DFT results

Task: estimate the r2SCAN+rVV10 result for CdBiTe2Br [#12].
Answer: theoretical energy gap 1.19 eV

Measurements on NiBr2 (R-3m) find a volume of 24.21 Å³/atom (diffraction).
Q: What does r2SCAN+rVV10 give for NiBr2 [#58] (non-spin-polarized)?
A: The volume per atom is 25.2 Å3/atom.

Task: estimate the DFT-PBE result for Os3ReY2 [#194] (non-spin-polarized).
Answer: shear modulus G 46 GPa and Young's modulus of elasticity 130 GPa

Task: estimate the DFT-r2SCAN result for Pt2Mo-type Ni2Mo.
Answer: E_form -0.04 eV/atom

Q: What does DFT-PBE give for CrV3SiB4 [#59]?
A: The magnetic moment per atom is 0.00 Bohr magnetons per atom.

Task: estimate the DFT-r2SCAN result for LaFeNi8Ga4 [I4/mcm].
Answer: magnetic moment per atom 0.00 Bohr magnetons per atom

Q: What does r2SCAN+rVV10 give for TlLaHf2S6 [Pmn21]?
A: The E_form is -1.77 eV/atom.

Task: estimate the GW (G0W0 from r2SCAN) result for BeK3H5 [#140] (start: r²SCAN).
Answer: theoretical energy gap 6.90 eV

Task: estimate the r2SCAN+rVV10 result for inverse Heusler CoMn2Si [#216].
Answer: E_form -0.34 eV/atom

In the lab, NdTe (Fm-3m) shows a formation enthalpy of -72 kcal/mol (298 K).
Task: estimate the r2SCAN+rVV10 result for B1 NdTe.
Answer: E_form -1.69 eV/atom

Q: What does DFT-r2SCAN give for HfFe4N5 [#82]?
A: The E_form is -0.47 eV/atom.

Task: estimate the r2SCAN+rVV10 result for B12O17Cl2 [#5].
Answer: E_form -2.42 eV/atom

Q: What does r2SCAN+U give for GeVO4 [#109] (element: Li)?
A: The average binding energy of interstitial Li is 2.27 eV/atom, the average open-circuit voltage (OCV) for Li insertion is 2.27 V, the relative volume change on filling with lithium is 21.9 % and the energy above competing phases after full Li insertion is 46 meV atom⁻¹.

Task: estimate the DFT-PBE result for tetragonal TiH2.
Answer: magnetic moment per atom 0.00 Bohr magnetons per atom

Q: What does DFT-r2SCAN give for CuLi2F4 [#12]?
A: The maximum atomic magnetic moment μ_max is 0.76 Bohr magnetons, the magnetisation μ0M is 0.00 T and the magnetic energy difference ΔE = E_other − EFM (lowest-energy other order) is -1 meV per magnetic atom.

Q: What does DFT-r2SCAN give for Ni2La9Te8 [#166]?
A: The volume per atom is 31.8 Å3/atom.